Simulation summary

Crystal  Space group  Case  Method  Remark  Result  observed
LiAuH₂  R3̄m  [112̄0] axis strained uniaxially by -2%  vdW-DF2  -  volume 12.1 Å³ per atom  -
ScCa₂BiO₆  R3  -  DFT (r2SCAN)  without LO-TO splitting  highest zone-center phonon frequency 674 cm⁻¹  -
BaNi₂SbAs  I4mm  -  DFT (PBEsol)  -  lowest optical phonon at the zone centre (negative if imaginary) -58.26 cm⁻¹  -
TaFeCoSi  F4̄3m  -  PET-OMat-S (machine-learned potential)  -  volume 12.6 Å³ per atom  -
ordered Mg₀.₅Cd₀.₅Se₀.₅S₀.₅  I4₁md  -  DFT (PBEsol)  -  lowest optical phonon at the zone centre (negative if imaginary) 51.56 cm⁻¹  -
Sr₄ZnIn  P4/mmm  -  PET-MAD-S 1.6 (machine-learned potential)  -  formation energy -0.25 eV per atom  -
LaAuIn₂Si  Imm2  -  HISS  -  volume 22.9 Å³ per atom  -
Hf2ZrCN2  P3m1  -  DFT (PBEsol)  -  density of states within about 0.2 eV of the Fermi level 0.272 states/eV per atom  -
TaCr₂  Fd3̄m  (111) biaxial strain, ε∥ = +2.25%, ε⊥ = 0  DFT (PBEsol)  without LO-TO splitting  highest zone-center phonon frequency 386 cm⁻¹  -
Sr₂Bi₂O₂Se₃  C2/m  -  hybrid DFT (HSE06)  -  computed band gap 1.71 eV  -
ScRhAu₂  P4/mmm  -  BEEF-vdW  -  formation energy -0.64 eV per atom  -
AcSBr  P4/nmm  -2.4% uniaxial strain along [001]  DFT (r2SCAN)  -  static dielectric constant 11.7  -
Ir₃Mg  Cmmm  cell parameters taken from Ir₃Zn  rVV10  -  density of states within about 0.2 eV of the Fermi level 0.821 states/eV per atom; mean Fermi velocity 4.765 10⁵ m/s  -
AgAuAl2O4  P-6m2  1 + 1 superlattice  hybrid DFT (HSE06)  -  computed band gap 1.52 eV  -
In₂C₃N₆  C2/m  [100] axis strained uniaxially by -3%  DFT (r2SCAN)  -  volume 11.5 Å³ per atom  -
MnFe₂Co  R3̄m  -  DFT (r2SCAN)  -  volume 12.3 Å³ per atom  -
HfPt2Ge3  Pm  -  HSE03  -  density of states within about 0.2 eV of the Fermi level 0.449 states/eV per atom  -
CsNa2I3  P-3m1  -  PBEsol0  -  computed band gap 5.12 eV  -
RbCsCaH4  I4mm  -  BLYP  -  formation energy -0.53 eV per atom  -
Ba2AlTaO6  Fm-3m  -  DFT (PBEsol)  -  shear modulus (Hill average) 104.6 GPa; Young's modulus (Hill average) 261.8 GPa; elastic constant C11 274.9 GPa; elastic constant C12 126.0 GPa; elastic constant C44 131.3 GPa  -
SrAgO2  C2/m  +2.4% uniaxial strain along [001]  DFT (r2SCAN)  -  computed band gap 0.83 eV  -
ordered Bi₂Se₀.₅Te₂.₅  R3̄m  [11̄00] axis strained uniaxially by -0.8%  DFT (r2SCAN)  -  computed band gap 0.57 eV  -
Cu₂ZnSnS₄  I4̄  -  optB86b-vdW  -  volume 20.0 Å³ per atom  volume = 20.02 Å³/atom (293 K, diffraction)
ScGe₂GaSeS₄  Cm  -  DFT (PBEsol)  -  lowest optical phonon at the zone centre (negative if imaginary) -96.95 cm⁻¹  -
ZrIrAuZn  I4̄m2  -  PET-OMat-S (machine-learned potential)  -  elastic constant C44 60.55 GPa; Poisson's ratio (Hill average) 0.376  -
AgCo₄Sn  F4̄3m  -  PBEsol+DMFT  -  largest lasting moment of a d shell in the paramagnet 0.739 μB; largest instantaneous moment of a d shell 1.559 μB; mass enhancement of the quasiparticles 2.316  -
MoPd3  Pmmn  -  DFT (PBEsol)  -  density 11.86 g/cm³; mean distance to the nearest neighbour 2.691 Å; lattice constant a 4.511 Å; lattice constant b 5.382 Å; lattice constant c 4.788 Å; mean distance from the Pd site to its 12 nearest neighbours 2.741 Å  -
Cs₄Sn₃PbSb₄  P3m1  under biaxial strain of -1.6% in the (101̄0) plane  SevenNet-0 (machine-learned potential)  -  energy relative to the unstrained cell 1.187 meV/atom; mean in-plane stress, positive in tension -0.288 GPa  -
Al5N2As3  R3m  -  hybrid DFT (HSE06)  -  density of states within about 0.2 eV of the Fermi level 0.038 states/eV per atom  -
Cs₂Ag₂HfSeS₃  P1  -  hybrid DFT (HSE06)  -  mean distance from S to its 3 nearest neighbours 2.544 Å  -
Rh₂InSn₃  Fmm2  -  BEEF-vdW  -  volume 20.6 Å³ per atom  -
LiScAuTl  F-43m  -  DFT (PBEsol)  -  bulk modulus 88 GPa  -